First-principles data

According to Boltzmann equation in r²SCAN+U, Cu2Ta2O7 (space group P-1) has a κ$_C$/(κ$_P$ + κ$_C$) at T = 300 K (r2SCAN+U phonon BTE) of 22.14 % and an average frequency-normalised phonon broadening at 300 K from r2SCAN+U Boltzmann transport calculations of 3.56 %.

At the r²SCAN+rVV10 level, RbHS3 (space group P21) shows a G of 6 GPa and a tensile modulus of 17 GPa.

At the DFT-HSE06 level, SrCaTi2O6 (space group Cmcm) shows a theoretical energy band gap of 3.59 eV.

According to r²SCAN+rVV10, ZrMg$_4$N$_4$ (space group P$\bar{1}$) has a theoretical density of 3.55 g cm⁻³, a ΔE vs. competing phases of 124 meV atom⁻¹ and a cohesive energy E$_c$ of 4.76 eV/atom.

Experiment gives GaS (3-layer polytype, R-3m) a band gap of 2.55 eV (film, room-temperature photoluminescence). At the DFT-HSE06 level, gallium(II) sulfide (GaS) (space group R$\bar{3}$m) shows a theoretical energy band gap of 2.41 eV.

According to DFT-r2SCAN, the (100) face of AlGa$_4$Ir (space group I4/mcm) has a work function Φ of 4.49 eV.

According to ensemble Monte Carlo (on r²SCAN's valleys corrected by HSE06), CdMg$_2$Se$_3$ (space group Cc) has a relative decrease in electron velocity between the peak-velocity field and twice that field of 34 %, a peak drift velocity v$_p$ of electrons of 1.77 10⁷ cm/s, an E-field to attain 90% of max. electron velocity of 51 kV/cm, a Monte Carlo electron mobility along the field of 390 cm²/Vs, an electric field at peak electron drift velocity of 66 kV/cm and an average carrier energy for electrons under a 100 kV/cm applied field of 0.816 eV.

According to PBEsol+U, on the structure from r²SCAN+U, Mn$_3$Co$_2$O$_8$ (space group Pmn2$_1$) has an electronic contribution to the dielectric constant of 8.34.

According to DFT-r2SCAN, Sc$_5$N$_4$ (space group R$\bar{3}$m) has a theoretical density of 4.01 g cm⁻³, a ΔE vs. competing phases of 16 meV atom⁻¹, a cohesive energy E$_c$ of 6.31 eV/atom and a DOS(E$_F$) of 0.28 per eV per atom.

At the DFT-HSE06 level, Nb$_2$Sr$_4$O$_9$ (space group P6$_3$/m) shows a total (electronic + ionic) dielectric constant of 19.0.

According to DFT-HSE06, Hg$_3$SeF$_4$ (space group Cc) has a theoretical energy band gap of 2.59 eV.

According to DFT-r2SCAN, Ga$_5$As$_3$Se$_3$ (space group Pmm2) (temperature: 300) has a phonon thermal conductivity along the c axis at 300 K from r2SCAN Boltzmann transport calculations of 9.00 W/m-K.

According to DFT-r2SCAN, Bi$_3$Ba$_4$O$_{11}$ (space group Amm2) has a ΔH$_f$ of -1.93 eV/atom.

According to DFT-r2SCAN, SbO$_3$H (space group P2$_1$/c) has a B$_0$ of 63 GPa.

According to DFT-r2SCAN, HfScN$_2$ (space group P6$_3$/mmc) (remark: the magnetic order is undecided) has a total magnetic moment per atom of 0.05 μB per atom.

According to r²SCAN+rVV10, InSbTe3 (space group P21/m) has a theoretical density of 6.36 g cm⁻³, a ΔE vs. competing phases of 13 meV atom⁻¹, a cohesive energy E$_c$ of 2.85 eV/atom and a DOS(E$_F$) of 0.09 per eV per atom.

According to DFT-r2SCAN, Ga$_2$Ag$_3$Na (space group P6/mmm) has a B$_0$ of 66 GPa.

According to Boltzmann equation in r²SCAN+rVV10, rhombohedral FeF3 (space group R-3c) has an off-diagonal share of the lattice thermal conductivity at 300 K from r2SCAN Boltzmann transport of 6.00 % and an average phonon linewidth-to-frequency ratio at 300 K from the Boltzmann transport equation with r2SCAN of 2.70 %.

According to Meep, on r²SCAN, In$_9$Ni$_4$Dy$_{11}$ (space group Cmmm) has a WGP ER (λ = 193 nm) of 13.1 dB and a wire-grid polarizer transmittance at 193 nm of 27 %.

According to DFT-HSE06, SrSi$_4$O$_9$ (space group P321) has a theoretical energy band gap of 6.63 eV.

At the r²SCAN, with independent particles level, SmRu₂Si₂ (space group I4/mmm) (gap: HSE06) shows a thickness for OD 3 at 193 nm of 65 nm, a film n at 193 nm of 2.26 and a film extinction coefficient at 193 nm of 1.60.

At the DFT-HSE06 level, SnAl$_2$O$_4$F$_2$ (space group Pnma) shows a theoretical direct gap E$_g$^dir of 5.03 eV, a bandgap calculated with spin–orbit coupling (SOC) of 5.03 eV, a theoretical density of 4.51 g cm⁻³ and a ΔE vs. competing phases of 59 meV atom⁻¹.

At the r²SCAN+rVV10 level, Y3Zr2Sb3 (space group P63/mcm) shows a G of 53 GPa and a tensile modulus of 132 GPa.

At the DFT-r2SCAN level, Ca7Ge3N2 (space group Cmmm) shows a theoretical density of 3.28 g cm⁻³, a ΔE vs. competing phases of -8 meV atom⁻¹, a cohesive energy E$_c$ of 3.84 eV/atom and a DOS(E$_F$) of 0.16 per eV per atom.

According to DFT-HSE06, cubic pyrochlore yttrium pyrogermanate has a theoretical energy band gap of 5.19 eV.

According to DFT-r2SCAN, La$_3$SbSe$_2$ (space group Immm) has a total magnetic moment per atom of 0.00 μB per atom.

At the r²SCAN+rVV10 level, the (101) face of Dy$_2$Se$_2$S (space group Pnma) shows a γ$_{surf}$ of 0.61 J/m².

At the DFT-r2SCAN level, the (20$\bar{2}$3) face of ErPm$_3$ (space group P6$_3$/mmc) shows a γ$_{surf}$ of 1.00 J/m².

According to DFT-r2SCAN, Ga2Al4O9 (space group C2/m) (temperature: 300, grain: 20) has a largest eigenvalue of κ$_{lat}$ (r2SCAN, phonon BTE, T = 300 K) of 22.25 W/m-K, an isotropic average of the lattice thermal conductivity tensor at 300 K without isotopic disorder (phonon Boltzmann equation, r2SCAN meta-GGA) of 20.50 W/m-K, a τ$_{4ph}$⁻¹/τ$_{tot}$⁻¹ for heat-carrying modes (r2SCAN-BTE, T = 300 K) of 2.4 %, a mean free path above which phonons carry half of the heat at 300 K (Boltzmann transport, r²SCAN) of 115.4 nm, a lattice thermal conductivity along the a axis at 300 K from the Boltzmann transport equation with r2SCAN of 17.66 W/m-K and a b-axis lattice thermal conductivity at 300 K from the Boltzmann transport equation with r2SCAN of 22.25 W/m-K.

At the r²SCAN+rVV10 level, the (102) face of SnIn$_2$CdAs$_4$ (space group I$\bar{4}$2m) shows a γ$_{surf}$ of 0.70 J/m².

According to DFT-r2SCAN, the (10$\bar{1}$2) face of Au$_3$LaSi$_2$ (space group P6/mmm) has a work function Φ of 3.95 eV.

According to DFT-r2SCAN, Ni$_2$Zr$_4$N (space group Fd$\bar{3}$m) has a theoretical density of 7.29 g cm⁻³, a ΔE vs. competing phases of 37 meV atom⁻¹, a cohesive energy E$_c$ of 6.11 eV/atom and a DOS(E$_F$) of 0.63 per eV per atom.